When ordered InP0.8As0.2 [R3m] is calculated with SevenNet-l3i5 (machine-learned potential), the VRH shear modulus G is 32.43 GPa, the Hill-averaged Young's modulus is 82.24 GPa, the C11 is 105.1 GPa, the C12 is 38.02 GPa, the C13 is 33.53 GPa and the C33 is 110.9 GPa. When a neutral O vacancy (next to 2 Zr) in HfZr3O8 [I-42m] (24-atom cell) is calculated with PBE, the maximum atomic displacement in the host lattice is 0.124 Å. We ran SevenNet-0 (machine-learned potential) on Ti2NbCN2(001) [Immm] (film thickness 18.3 Å) and found that its surface energy per unit area is 2.39 J/m². We ran PW91 on the (11-20) surface of SnSi5 [P3m1] (6.0 Å film, hydrogen-capped) and found that its EA is 3.42 eV. We ran PBEsol on TaPtAl2(010) [Pmc21] (film thickness 5.7 Å) and found that its work function is 4.02 eV. We ran PBE on BaNbSbO6 [P312] and found that its ρ_calc is 5.096 g cm⁻³, its mean nearest-neighbor separation is 2.094 Å, its unit-cell edge length a is 5.417 Å, its unit cell dimension c is 5.744 Å, its mean bond length at the Sb site for 6-fold coordination is 2.018 Å and its mean bond length at the Nb site for 6-fold coordination is 2.011 Å. When Zr on the Ta site (ZrTa) in L12 TaCo3 [Pm-3m] (substitution level 1/8) is calculated with PBEsol, the energy of substitution is 0.40 eV. We ran HSE06 on h-magnesium monoxide(0001) [P63/mmc] (film thickness 12.7 Å) and found that its EA is 1.86 eV. As measured, MgO (Fm-3m) has an electron affinity of 0.85 eV. When a 2D form of BiSbTe3 [R3m] (3 monolayers) is calculated with optB86b-vdW (remark: doubtful), the EA is 4.51 eV. We ran AM05 on TiCoGe [P-62m] and found that its heat of formation is -0.67 eV per atom. When Y2OTe2(11-20) [P-6m2] (film thickness 4.0 Å) is calculated with r2SCAN, the calculated band gap is 1.03 eV. When a 2D form of α-platinic oxide [P-3m1] (3 monolayers) is calculated with vdW-DF-C09, the ionization potential (IP) is 7.19 eV. We ran PBE on Zr on the Ti site (ZrTi) in TiTaNbC3 [P3m1] (substitution level 1/4) and found that its unit-cell edge length a is 3.160 Å, its unit cell dimension c is 7.737 Å, its doped-site bond distance d_avg, averaged over the 6 nearest neighbours is 2.272 Å and its relative change in mean atomic volume is 2.157 %. When MgHgZnTe3 [P3m1] is calculated with PBE, the CBM effective mass is 0.05 m₀. We ran PBE on the (110) face of tetrataenite (NiFe) (film thickness 3.6 Å) and found that its DOS within ~0.2 eV of EF is 1.060 states/eV per atom, its spin polarization around the Fermi energy is -67.98 % and its maximum local spin moment is 2.909 μB. We ran SevenNet-0+D3(BJ) (machine-learned potential) on In2TeSe [P3m1] and found that its bulk modulus B0 is 29 GPa. When a sheet of β-InSe [P63/mmc] (1 layer) is calculated with PET-OMat-S+D3(BJ) (machine-learned potential), the energy of cleavage is 0.31 J/m². When a sheet of HfZr3Se8 [P-3m1] (1 layer) is calculated with rev-vdW-DF2, the CBM effective mass is 0.32 m₀. We ran PBE on MgZnO2 [P4/mmm] and found that its ρ_calc is 5.096 g cm⁻³, its mean nearest-neighbor separation is 2.145 Å, its mean bond length at the Zn site for 6-fold coordination is 2.148 Å and its mean bond length at the Mg site for 6-fold coordination is 2.148 Å. When a sheet of 2H-PbI2 [P-3m1] (3 layers) is calculated with PBE+D3(BJ), the ionization potential (IP) is 6.16 eV. We ran LDA on a 2D form of AlVTe4 [P2/m] (2 monolayers) and found that its DOS within ~0.2 eV of EF is 0.616 states/eV per atom and its spin polarization around the Fermi energy is 25.20 %. When Co substituting for Pt in PtPd2 [P-3m1] (1 in 9) is calculated with PBEsol, the total magnetic moment per cell is 5.054 μB and the maximum local spin moment is 2.126 μB. We ran PBEsol on a 2D form of ordered W0.5Mo0.5O3 [Pm] (1L) (remark: doubtful) and found that its ionization potential (IP) is 7.97 eV. We ran PBEsol+D3(BJ) on β-mercury(II) sulfide(110) (film thickness 8.3 Å) and found that its surface energy per unit area is 0.52 J/m². We ran r2SCAN on NbW2CrP2(110) [P4mm] (film thickness 4.5 Å) (remark: doubtful) and found that its work function is 4.63 eV. When the (100) surface of NaAu2CdGe2 [Imm2] (6.4 Å film) is calculated with PBEsol (remark: doubtful), the DOS within ~0.2 eV of EF is 0.274 states/eV per atom. We ran PBEsol on CuPt-type In0.5Ga0.5P(11-20) (film thickness 4.1 Å) (remark: doubtful: it includes the strain energy of another functional's geometry) and found that its surface energy per unit area is 0.59 J/m². We ran PBEsol on a 2D form of Bi4Sb2Te4S5 and found that its EA is 4.89 eV. When a neutral S-on-Ge antisite (SGe) in CuInGeS4 [I-4] (simulation box of 35 atoms) is calculated with PBE, the calculated gap between the highest occupied and lowest unoccupied levels is 0.687 eV. When ordered NaCl0.6Br0.4(100) [C2/m] (film thickness 9.1 Å) is calculated with HSE06@PBE, the ionization potential (IP) is 7.30 eV. We ran PBEsol on iron monoaluminide [R-3m] and found that its calculated band gap is 0.00 eV. In the lab, FeAl (Pm-3m) shows a band gap of 0 eV (metallic, no gap). When Mg3Cd3S3Te2Se [P31m] is calculated with RPBE, the calculated smallest direct gap is 1.273 eV.